Task: estimate the PET-OMAD-S (machine-learned potential) result for VSi (space group P2₁3, cubic).
Answer: average volume per atom 13.0 Å³/atom

Q: What does TM give for LaNiCuSi₂ (space group I-4m2, tetragonal)?
A: The average volume per atom is 16.2 Å³/atom.

Q: What does PET-OMAD-S (machine-learned potential) give for W₃Nb (space group Cmcm, orthorhombic)?
A: The average volume per atom is 16.1 Å³/atom.

Q: What does hybrid DFT (HSE06) give for TaGeAs (space group P3₂12, trigonal)?
A: The average volume per atom is 16.3 Å³/atom.

Task: estimate the TM result for dhcp copper.
Answer: average volume per atom 11.4 Å³/atom
As measured, Cu (Fm-3m) has a volume of 11.83 Å³/atom (diffraction).

Q: What does MS0 give for chalcopyrite copper indium diselenide?
A: The average volume per atom is 24.5 Å³/atom.
When it is measured, the volume is 24.29 Å³/atom (diffraction).

Q: What does r2SCAN+D3(BJ) give for sulfur (S) (space group C2/m, monoclinic)?
A: The average volume per atom is 23.8 Å³/atom.
Experimentally, S (Fddd) has a volume of 26.15 Å³/atom (293 K, diffraction).

Q: What does DFT (LDA) give for SrCaSi₄ (space group P-3m1, trigonal)?
A: The average volume per atom is 21.2 Å³/atom.